With r2SCAN, we obtain for a neutral Sb vacancy (site 2 of 4) in Al3PSb2 [P3m1] (36-atom cell) an average displacement of first-nearest-neighbor atoms away from the defect site of -0.463 Å and a largest atomic shift in the host crystal of 0.705 Å.
With v2-sregTM, we obtain for V substituting for Nb in NbRu2Ni [P4/mmm] (1 in 8) an electronic density of states near the Fermi level (within about 0.4 eV) of 0.811 states/eV per atom.
Calculations on Ag3AuIn4O8 [R-3m, no. 166] with HSE06 yield a calculated energy gap of 1.73 eV.
Calculations on BaIr4Ge6 [I-42m, no. 121] with SevenNet-0 (machine-learned potential) yield a lowest q = 0 optical phonon frequency ν_opt (minus sign if imaginary) of 49.04 cm⁻¹.
Calculations on a (001) slab of ordered In0.6Ga0.4Te [I4/mmm, no. 139] (15.0 Å thick) with r2SCAN yield an electronic density of states near the Fermi level (within about 0.2 eV) of 0.423 states/eV per atom.
Calculations on a (100) slab of VMn2Al5 [I4/mmm, no. 139] (7.6 Å thick) with r2SCAN (remark: doubtful) yield an electronic density of states near the Fermi level (within about 0.2 eV) of 0.441 states/eV per atom, a spin polarization P close to the Fermi level of -18.87 % and a highest spin magnetic moment among all atomic sites of 3.462 Bohr magnetons.
Calculations on a phosphorus substitutional on oxygen (P(O)) (3-fold site) in Zr3GeO8 [Fmm2, no. 42] (substitution level 1/16) with HSE06 yield a substitution energy of 8.01 eV.
Calculations on a neutral vacancy on the potassium sublattice (V(K)) in KBe4As3 [P4/mmm, no. 123] (32 atoms per supercell) with WC (remark: doubtful) yield a net spin magnetic moment per cell of 0.004 Bohr magnetons and a highest spin magnetic moment among all atomic sites of 0.000 Bohr magnetons.
With HSE06, we obtain for a neutral Te vacancy (site 3 of 4) in SnGe5Te6 [Pm] (24-atom cell) a calculated width of the largest electronic gap close to E_F of 0.358 eV and a calculated energy separation between the highest filled and lowest empty states of 0.000 eV.
Calculations on a silicon substitutional on nitrogen (Si(N)) in Rb2TeN2 [C2/c, no. 15] (substitution level 1/12) with SOGGA yield a net spin magnetic moment per cell of 1 Bohr magnetons and a highest spin magnetic moment among all atomic sites of 0.176 Bohr magnetons.
Calculations on a (101) slab of Au2Sn [I4/mmm, no. 139] (10.2 Å thick) with SOGGA yield an electronic density of states near the Fermi level (within about 0.2 eV) of 0.329 states/eV per atom.
Calculations on a neutral vacancy on the titanium sublattice (V(Ti)) in Ti4NbN4 [I4/m, no. 87] (36 atoms per supercell) with PBEsol yield an electronic density of states near the Fermi level (within about 0.4 eV) of 0.447 states/eV per atom.
With PBEsol, we obtain for Ti6Fe4AlIn [I4/mmm, no. 139] an electronic density of states near the Fermi level (within about 0.4 eV) of 0.709 states/eV per atom and a mixing enthalpy with respect to P4/mmm Ti3Fe2Al and P4/mmm Ti3Fe2In of 8.205 meV per atom.
Calculations on the (100) surface of Ti2Si [I4/mcm] (15.2 Å film) with HSE12s yield a vacuum work function of 2.82 eV.
Calculations on Zn substituting for Si in MgNi2Si2 [I4/mmm] (1 in 10) with HSEsol yield an electronic density of states near the Fermi level (within about 0.4 eV) of 0.348 states/eV per atom.
With HSE06, we obtain for a phosphorus substitutional on nitrogen (P(N)) in MgHfN2 [R-3m, no. 166] (substitution level 1/14) a calculated width of the largest electronic gap close to E_F of 1.809 eV and a calculated energy separation between the highest filled and lowest empty states of 1.809 eV.
Calculations on Ti5Nb [Amm2, no. 38] with PBEsol yield a volume of 16.8 Å^3/atom.
Calculations on Ba2MnWO6 [I4/mmm, no. 139] with HSE06 (remark: not the ground state) yield a calculated energy separation between the highest filled and lowest empty states of 1.904 eV and a highest spin magnetic moment among all atomic sites of 4.351 Bohr magnetons. Measurements on Ba2MnWO6 (cubic double perovskite, Fm-3m) find an ordered moment of 4.5 μB (for Mn, 2 K, neutron powder diffraction).
With HSE06+D3(BJ), we obtain for a 2D sheet of HfSn4S9Se [Cm, no. 8] (1 ML) a conduction-band effective mass of 0.78 m₀.
Calculations on molybdenum at a substitutional site (Mo(Cr)) (14-fold site) in Cr [Pm-3n, no. 223] (substitution level 1/32) with N12 (remark: doubtful: it includes the strain energy of another functional's geometry) yield a substitution energy of 0.40 eV.
With r2SCAN, we obtain for a (0001) slab of Fe7Co2 [P-3m1, no. 164] (14.6 Å thick) an electronic density of states near the Fermi level (within about 0.2 eV) of 0.511 states/eV per atom, a spin polarization P close to the Fermi level of -50.12 % and a highest spin magnetic moment among all atomic sites of 3.044 Bohr magnetons.
With HSE06, we obtain for a neutral cobalt-on-scandium antisite (Co(Sc)) in ScCoBN [P4/nmm, no. 129] (32 atoms per supercell) (remark: doubtful) a net spin magnetic moment per cell of 6.947 Bohr magnetons.
With r2SCAN, we obtain for a calcium substitutional on scandium (Ca(Sc)) in 3R-ScCuO2 (substitution level 1/7) a lattice parameter a of 3.248 Å, a length of lattice vector c of 17.08 Å, an average nearest-neighbor distance at the 6-coordinate dopant site of 2.301 Å and a relative change in volume per atom of 2.331 %.
Calculations on a neutral lithium interstitial (Li(i)) in Li2CaGe [Fm-3m, no. 225] (64-site supercell, all Δμ = 0 relative to the elemental phases) with HSE06 (remark: doubtful: it includes the strain energy of another functional's geometry) yield a defect formation enthalpy ΔH_f of 2.75 eV.